DFT results

Calculations on Sb vacancy in Ba2InSbSe5 (space group Cmc21) (in the growth that favours it most) with r2SCAN+rVV10 with HSE06 band edges (remark: By its imaginary polar vibration the perfect crystal would distort at 0 K, and these numbers are for the undistorted form) yield a defect formation energy with EF halfway between the VBM and CBM of 0.31 eV.
Calculations on the Mn3Fe4V6O24 (001) surface (space group P-1) (outermost layer half a plane of O, subsurface Fe, from the bulk band edges) with HSE yield a CBM depth below vacuum of 4.7 eV.
Calculations on a missing aluminum atom in topaz-type Al2GeO4F2 with r2SCAN with HSE06 band edges yield a (-2/-3) thermodynamic transition level above the valence band edge of 3.93 eV and a (-2/-3) thermodynamic transition level below the conduction band edge of 2.54 eV.
With r²SCAN, we obtain for the Mg3Nb6O11 (01-11) surface (space group P-3m1) (outermost layer half a plane of Mg, subsurface Nb4O5, from the bulk band edges) an IP of 3.6 eV.
With r2SCAN+rVV10 with HSE06 band edges, we obtain for a missing tin atom in Mg2SnSiAs4 (space group I-4) (remark: further charges may be stable) a number of unpaired electrons (q = +2) of 0.00, a number of unpaired electrons (q = +1) of 1, a number of unpaired electrons (q = 0) of 0.00 and a number of unpaired electrons (q = -3) of 1.
With r2SCAN with HSE06 band edges, we obtain for Pt vacancy in Sr8PtSi2O14 (space group C2) (in the growth that favours it most) (remark: further charges may be stable) a formation energy at the VBM for charge state +2 of 3.63 eV, a formation energy at the VBM for charge state 0 of 3.60 eV, a formation energy at the VBM for charge state -1 of 5.07 eV, a formation energy at the VBM for charge state -2 of 6.53 eV, a formation energy at the VBM for charge state -3 of 9.44 eV and a formation energy at the VBM for charge state -4 of 10.47 eV.
Calculations on a native oxygen interstitial in CrVO4-type indium orthophosphate (space group Cmcm) with HSE (remark: further charges may be stable) yield a (0/-2) thermodynamic transition level above the valence band edge of 3.37 eV and a (0/-2) thermodynamic transition level below the conduction band edge of 1.09 eV.
With r²SCAN, we obtain for a neutral missing chromium atom in chromium monosilicide (space group P213) (in the chromium-rich limit) a formation enthalpy of 1.6 eV.
Experimentally, Ni2FeO2(BO3) (Pbam) has a volume of 9.38 Å³/atom (diffraction). With r2SCAN+U, we obtain for ludwigite-type Ni2FeO2(BO3) an atomic volume of 9 Å3/atom.
With HSE, we obtain for S on O's site next to Sn on Si's site in α-quartz SiO2 (space group P3221) a (+1/0) thermodynamic transition level above the valence band edge of 1.34 eV and a (+1/0) thermodynamic transition level below the conduction band edge of 6.44 eV.
With r²SCAN, we obtain for the (10-12) surface of ErAl2Ge2 (space group P-3m1) (ending in Ge over Al) a mean in-plane tensile surface stress of 3.3 N/m.
Calculations on a copper-on-gallium antisite defect in Cu3GaAl2Se6 (space group C2) with HSE yield a (-1/-2) thermodynamic transition level above the valence band edge of 0.91 eV and a (-1/-2) thermodynamic transition level below the conduction band edge of 1.00 eV.